First-principles data

| crystal | space group | case | functional | calculated VBM–CBM gap [eV] | experimental value |
|---|---|---|---|---|---|
| ZrSn2S3Se3 | P3m1, No. 156 | +1% biaxial strain in the (0001) plane, other dimensions held | DD-r2SCANH | 1.6 | - |
| Sr2NiGe | R3m, No. 160 | - | LAK | 0.0 | - |
| Y3Sc2Al2N7 | R-3m, No. 166 | - | HSE06 | 1.1 | - |
| AuCuGa2O4 | P-6m2, No. 187 | at 16 GPa | LDA+U | 0.5 | - |
| Mg3Pb4S7 | R-3m, No. 166 | - | r2SCAN+SOC | 0.0 | - |
| Ga2S2Te | Cc, No. 9 | +3% uniaxial strain along [100] | B1WC | 2.7 | - |
| Zr2PdGa | P4/mmm, No. 123 | - | r2SCAN+D3(BJ) | 0.0 | - |
| Ti3GaC | Cmcm, No. 63 | - | HSE06 | 0.0 | - |
| PbGeO4 | Pnc2 | on the lattice of SnGeO4 | r2SCAN | 1.3 | - |
| Zr2Co2NiIr | C2/m | - | HSE06 | 0.0 | - |
| SnGeO4 | Cmmm, No. 65 | - | HSEsol | 3.2 | - |
| FrAu3SeS | Cm | - | r2SCAN0 | 3.4 | - |
| AgCuZnSiSe4 | I-4, No. 82 | - | HSE06 | 1.5 | - |
| Mg2SnPbS2Se2 | Cm, No. 8 | +2% uniaxial strain along [001], other dimensions held | HSE06 | 1.6 | - |
| Zn3V2O8 | P-1, No. 2 | - | r2SCAN+rVV10 | 2.7 | Zn3V2O8 (Cmce): band gap 2.96 eV (powder, UV-vis absorption edge with integrating sphere) |
| Hf4C3O | Cmmm, No. 65 | - | HSE06 | 0.0 | - |
| YNiHgGe2 | I-4m2, No. 119 | +1.5% biaxial strain in the (001) plane | HSE06 | 0.0 | - |
| Ga2Te3 | Imm2, No. 44 | - | PBE0 | 1.6 | Ga2Te3 (F-43m): band gap 1.1 eV (298 K) |
| ScPdCoIn | F-43m, No. 216 | - | HSE06 | 0.0 | - |
| Ca2RhLiN | P4/mmm | on the lattice of Ca2RhAgN | r2SCAN | 0.0 | - |
| CsNaH2I4 | I422, No. 97 | - | TPSSh | 3.9 | - |
| LaTaO4 | C2/m, No. 12 | on the lattice of LuTaO4 | HSE06 | 5.2 | - |
| KYS2 | P-3m1, No. 164 | - | PBEsol | 2.3 | KYS2 (R-3m): optical gap 4.01 eV (at room temperature, from photoluminescence excitation spectra, on an Eu-doped single crystal) |
| CsPbBr3 | Cmcm | - | B3LYP | 4.2 | - |
| SiGe | P-3m1 | +1.5% biaxial strain in the (0001) plane, other dimensions held | HSE06 | 0.6 | Si0.5Ge0.5 (alloy, amorphous): optical gap 1.43 eV (film, hydrogenated a-Si,Ge:H, about 50 at.% Ge, magnetron sputtered, Tauc plot) |
| Cs2K2OAt2 | I4/mmm | - | LDA | 1.0 | - |
| GeBi4Te7 | P-3m1, No. 164 | +3% shear strain between [1-100] and [0001] | HSE06 | 0.9 | unstrained GeBi4Te7 (P-3m1): band gap 0.22 eV (0 K, intrinsic conductivity against temperature) |
| BaCo2C2 | I4/mmm | - | PBEsol+DMFT | 0.0 | - |
| pyrochlore Lu2Hf2O7 | Fd-3m | - | DD-RSH-CAM | 5.5 | - |
| Cs2Hg2Br2ICl3 | Pm, No. 6 | - | r2SCAN | 2.6 | - |
| TaV5 | Cmmm, No. 65 | - | PBEsol+SOC | 0.0 | - |
| ZnTe | - | +2.4% uniaxial strain along [001], other dimensions held | LDA | 1.2 | unstrained ZnTe (F-43m): band gap 2.26 eV (298 K) |